r2SCAN+rVV10 run on Na₂Ba₃O₄ [P-3m1] finished: volume = 18.5 Å³/atom
r²SCAN run on orthorhombic MnCoGe finished: bulk modulus = 152 GPa
r2SCAN+rVV10 run on PbTiSnO₆ [P2₁/c] finished: net moment = 0.00 μB/atom
r²SCAN run on ZrVNi₄ (211) [F-43m] finished: surface energy = 2.40 J/m2
HSE run on Na2IrN [P-3m1] finished: calculated band gap = 0.00 eV
r2SCAN+rVV10 run on ZrPd₂ [P6₂22] finished: density = 9.98 g/cm³, energy above competing phases = 67 meV/atom, cohesive energy = 5.69 eV/atom, states at Fermi level = 0.80 per eV per atom
r²SCAN run on NdZnAsO [R-3m] finished: energy of formation = -2.00 eV/atom
r2SCAN+rVV10 run on AlP₆N₁₁ [C2/m] finished: net moment = 0.00 μB/atom
r²SCAN run on Sc₃Ti₃BTe₂ [P-62m] finished: density = 5.35 g/cm³, energy above competing phases = 49 meV/atom, cohesive energy = 4.85 eV/atom, states at Fermi level = 0.07 per eV per atom
r²SCAN run on Zr₈Si₂C₇ [R-3m] finished: density = 6.02 g/cm³, cohesive energy = 7.20 eV/atom, states at Fermi level = 0.375 per eV per atom
the study of a defect (r2SCAN, against HSE06's band edges) run on Ac₃Si₆N₁₁ [P-42₁m], B-on-Si substitution finished: defect's formation energy in mid-gap, under the growth that favours it = 1.54 eV
r²SCAN run on CaMg2Pt [Pnma], neutral Mg vacancy, Mg-rich finished: defect formation energy = 1.51 eV
r²SCAN run on SrCa₂SnTe₄ (121) [Pmm2] finished: surface energy = 0.43 J/m2
HSE run on GaAl5O9 [P-3] finished: calculated least direct gap = 7.13 eV
r²SCAN run on Mg₂Cr₃N₅ [P6₃/mmc] finished: volume = 8.9 Å³/atom
r2SCAN+rVV10, against HSE06's band edges run on Ga2ZrSe4 [P3m1], Nb on Zr's site (remark: relaxed again to a c axis 10% shorter than its try's) finished: defect's acceptor level, above the valence-band top = 0.49 eV, defect's deepest level, from the nearer band edge = 0.19 eV
HSE run on Li₄Mg₅Ta₂O₁₂ [C2] finished: calculated band gap = 5.45 eV
r2SCAN+rVV10 run on BeWO₄N₄ [Cm] finished: energy of formation = -1.50 eV/atom
the study of adsorption in HSE06 (starting from r2SCAN's structures) run on Th4C3N [R-3m], (01-18) surface finished: adsorption energy of H by HSE06 = -0.56 eV
BEEF-vdW, on RPBE's structures run on Cu₃AsTe₄ (102) [I-42m], slab: large finished: adsorption energy of H by BEEF-vdW = 0.07 eV, adsorption energy of CO by BEEF-vdW = -0.57 eV, adsorption energy of H less that of CO by BEEF-vdW = 0.64 eV
r²SCAN run on CaYHf₃N₅ [R3m] finished: energy of formation = -1.87 eV/atom
HSE run on HfTaN₃ [Pnma] finished: calculated band gap = 0.00 eV
r2SCAN+rVV10, with faces that a learned potential relaxed and DFT didn't run on La₃BiTe₃ [P2₁3] finished: formation energy of a 5 nm particle, from slabs that a learned potential relaxed and DFT didn't = -1.538 eV per atom
r²SCAN run on Ti₂RuAg₂ [I4/mmm] finished: shear modulus = 39 GPa, Young's modulus = 108 GPa
r²SCAN run on Zr₅N₆ [Cmcm], neutral missing Zr atom finished: energy of a vacancy of the least electronegative element = 3.23 eV, change of the net moment by a vacancy = 0.00 μB
r²SCAN run on La₃Ir₃O₁₁ [Pn-3] finished: calculated band gap = 0.00 eV; vs measured: band gap 0.06 eV (onset of infrared optical conductivity below about 50 K)
r2SCAN+rVV10 run on NaNdGa₄Se₈ [Fddd] finished: energy of formation = -1.07 eV/atom
r2SCANh run on Zn3MoN4 [Pmn21] finished: volume = 12.1 Å³/atom; vs measured: volume 12.33 Å³/atom (295 K, diffraction)
r²SCAN run on Ca₄Lu₂O₇ [Cmcm] finished: shear modulus = 61 GPa, Young's modulus = 158 GPa
r²SCAN run on Mn3ScN4 [I4/mmm] finished: energy of formation = -0.95 eV/atom
r2SCAN+U+rVV10 run on Lu3CuO6 [P-1] finished: density = 9.42 g/cm³, energy above competing phases = 32 meV/atom
r2SCAN+U run on layered Li2MnO3 [C2/m] finished: density = 3.93 g/cm³, energy above competing phases = -82 meV/atom; vs measured: density 3.9 g/cm³ (monoclinic)